Calculated properties

compound & symmetry & case & experiment & method & remark & calculated band gap [eV] \\
\hline
CuAu-I ordered InGaAs2 & P-4m2, No. 115 & -0.8% biaxial strain in the (001) plane & unstrained Ga0.5In0.5As (alloy, F-43m): band gap = 0.75 eV & PBEsol+SOC & - & 0.0 \\
4H-SiC & - & +1% biaxial strain in the (0001) plane & unstrained SiC (4H, P63mc): band gap = 3.26 eV (indirect) & DFT (PBE) & - & 2.2 \\
BaSrHf2O6 & Pmm2 & at 3 GPa & - & DFT (PBE) & - & 3.7 \\
rhombohedral Al2PAs & R3m, No. 160 & - & - & hybrid DFT (HSE06) & - & 2.1 \\
cubic SrSnO3 & - & -2% uniaxial strain along [111] & unstrained SrSnO3 (Pnma): band gap = 4.1 eV & DFT (LDA) & - & 0.9 \\
alpha-SeBr & - & at 8 GPa & - & HSE06@PBE & - & 0.9 \\
KLiSe2 & P63/mmc & - & - & GW (G₀W₀@PBE) & - & 1.5 \\
trigonal InGa3Al2N6 & P3m1, No. 156 & - & - & HSE06@PBE & - & 2.2 \\
MoP & P-6m2 & -1.6% biaxial strain in the (0001) plane & unstrained MoP (P-6m2): band gap = 0 eV (a metal, no gap) & DFT (PBE) & - & 0.0 \\
monoclinic Hf2Sn2S7Se & Cm, No. 8 & - & - & DFT (r2SCAN) & - & 0.6 \\
SiGe & P3m1 & at 2 GPa & Si0.5Ge0.5 (alloy, amorphous): optical gap = 1.45 eV (film, hydrogenated a-Si,Ge:H, about 50 at.% Ge, glow discharge, Tauc plot) & GW (G₀W₀@PBE) & - & 0.7 \\
orthorhombic Mg2Zn3O5 & Imm2, No. 44 & -4.5% uniaxial strain along [100] & Zn0.6Mg0.4O (alloy, wurtzite, P63mc): optical gap = 4.35 eV (film, 298 K, approximate, excitonic absorption edge, barrier layers, optical transmittance) & HSE06@PBE & - & 3.3 \\
monoclinic Ge3Si3N8 & Pm, No. 6 & - & - & DFT (r2SCAN) & - & 3.7 \\
monoclinic Ga4Al4NP7 & Cm, No. 8 & +3.6% shear strain between [001] and [010] & - & HSE06@PBE & - & 1.0 \\
orthorhombic InGaPAs & Pmm2, No. 25 & - & - & PBE+D3(BJ) & doubtful: the gap is so narrow that the bands may be crossed or inverted & 0.1 \\
WVCN & I-4m2 & - & - & AM05 & - & 0.0 \\
cubic CsGaO2 & Fd-3m, No. 227 & - & - & DFT (LDA) & - & 2.8 \\
wurtzite AlN & P63mc & -0.5% biaxial strain in the (0001) plane & unstrained AlN (2H, P63mc): band gap = 6.2 eV (direct) & DFT (LDA) & - & 4.2 \\
cubic BaCl2 & - & - & - & GW (G₀W₀@PBE) & - & 7.8 \\
CuMnO2 & C2/m & -1.5% uniaxial strain along [010] & - & DFT (PBEsol) & - & 0.0 \\
GeSi2O6 & C2/c & - & - & B3LYP & - & 6.0 \\
smithsonite (ZnCO3) & - & -3% biaxial strain in the (10-10) plane & - & HSE06@PBE & - & 5.8 \\
rhombohedral BiFeO3 & R3c, No. 161 & spins alternating (0001) planes & - & DFT (PBE) & - & 0.9 \\
trigonal B6P5N & P31m, No. 157 & - & - & revPBE & - & 1.0 \\